Simulation summary

Calculations on Al2Cd3Te6 in R3 (keeping the Zn3Al2Te6 lattice) with r2SCAN+D4 yield a computed smallest direct gap of 2.007 eV.
Calculations on ThOsH6 in R-3m (at 4 GPa) with r2SCAN meta-GGA yield a computed smallest direct gap of 2.932 eV.
Calculations on Ag4OBrI in I4mm with HISS yield a computed smallest direct gap of 3.168 eV.
Calculations on GeSi5C6 in Pmm2 with GGA-PBEsol yield a computed smallest direct gap of 1.245 eV.
With CAM-B3LYP, we obtain for TaAg3Te4 in P-43m a computed smallest direct gap of 4.799 eV.
Calculations on rubidium tantalate in R-3 (keeping the KTaO3 lattice) with revTPSS yield a computed smallest direct gap of 4.682 eV.
Calculations on In2Al2P3Sb in R3m with r2SCAN+SOC yield a computed smallest direct gap of 0.676 eV.
With HSEsol, we obtain for ordered Ge0.625Si0.375 in R3m (ε_[11-20] = -1.2%, uniaxial) a computed smallest direct gap of 1.367 eV, an energy relative to the unstrained cell of 1.545 meV/atom and a uniaxial stress, positive in tension of -1.955 GPa.
Calculations on cubic perovskite cesium cadmium chloride (+4.5% (001) biaxial strain) with HSE06@PBE yield a computed smallest direct gap of 3.342 eV. In experiments on unstrained CsCdCl3 (P63/mmc), the optical gap is 4.75 eV (optical absorption).
With MS-PBEl, we obtain for tetragonal silicon disulfide in I-42d (-0.8% (001) biaxial strain) a computed smallest direct gap of 3.901 eV.
With HSE06 hybrid DFT, we obtain for RbKAu2SeS in Amm2 (+1% biaxial strain in the (001) plane) a computed smallest direct gap of 3.103 eV.
With r2SCAN0+SOC, we obtain for PbB2SnO6 in R-3 (+3% uniaxial strain along [0001], other dimensions held) a computed smallest direct gap of 6.222 eV.
With SCAN, we obtain for GaB2N2P in I-4m2 (-1.5% biaxial strain in the (110) plane, other dimensions held) a computed smallest direct gap of 1.141 eV.
Calculations on TiNaKF6 in P312 (+2% (10-10) biaxial strain) with r2SCAN+D3(BJ) yield a computed smallest direct gap of 5.640 eV.
With r2SCAN50, we obtain for ordered Cd0.6Hg0.4S0.8Te0.2 in Imm2 a computed smallest direct gap of 2.948 eV.
Calculations on AlLaSe2 in Pmn2_1 with HSE06 hybrid DFT yield a computed smallest direct gap of 1.966 eV, a hole mass (harmonic mean over directions) of 0.402 m_e, a shear modulus (Hill average) of 39.80 GPa, a Young's modulus (Hill average) of 96.31 GPa, a Poisson's ratio (Hill average) of 0.210 and a longitudinal speed of sound in a polycrystal of 4.419 km/s.
Calculations on AgY2NaSe4 in P2/m (-3% axial strain along [010] at fixed cross-section) with WC yield a computed smallest direct gap of 1.684 eV.
Calculations on In3Al2P2Sb3 in R3m (+3% biaxial strain in the (0001) plane) with HSE06 hybrid DFT yield a computed smallest direct gap of 0.303 eV.
Calculations on ordered Cd0.8Hg0.2S0.8Te0.2 in Imm2 (-2% (001) biaxial strain) with HSE06 hybrid DFT yield a computed smallest direct gap of 0.996 eV, an energy relative to the unstrained cell of 3.487 meV/atom and a mean in-plane stress, positive in tension of -1.032 GPa.
Calculations on Cd2MgSe3 in Cmc2_1 (+1% (001) biaxial strain) with HSE06 hybrid DFT yield a computed smallest direct gap of 2.169 eV, an energy relative to the unstrained cell of 1.449 meV/atom and a mean in-plane stress, positive in tension of 0.821 GPa.
Calculations on GeSi7 in Cm (on the lattice of SnSi7) with HSE06 hybrid DFT yield a computed smallest direct gap of 1.556 eV.
With DFT-LDA, we obtain for Sb2Te2O7 in C2/m a computed smallest direct gap of 2.257 eV.
With TM, we obtain for Cd2SrRb2S4 in C2/m a computed smallest direct gap of 1.814 eV.
Calculations on ordered Ge0.25Si0.75 in P-4m2 (sheared by +4.5% between the [100] and [001] axes) with GFN1-xTB (tight binding) (remark: doubtful: the gap is so narrow that the bands may be crossed or inverted) yield a computed smallest direct gap of 0.313 eV.